Computed values

formula, space group, functional, result, measured
Rh3Fe, "P6_3/mmc, no. 194", DFT-PBEsol, magnetization M 0.80 μB/atom, -
Ti4Mo, "I4/m, no. 87", PET-MAD-S 1.6 (machine-learned potential), volume 17.1 A^3/atom, -
CrB-type VB, "Cmcm, no. 63", DFT (r2SCAN), unit-cell parameter a 3.034 angstrom; lattice parameter b 8.011 angstrom; unit-cell parameter c 2.959 angstrom; density ρ 5.703 g/cm^3; nearest-neighbor distance averaged over all atoms 2.007 angstrom; average bond length from V to its 7 closest atoms 2.251 angstrom, "a = 3.062, b = 8.05, c = 2.973 Å (295 K, diffraction, on the paper's own axes), density = 5.62 g/cm³ (X-ray density)"
Li2SiS3, "Cc, no. 9", DFT-PBEsol, average bond length from Li to its 4 closest atoms 2.446 angstrom, -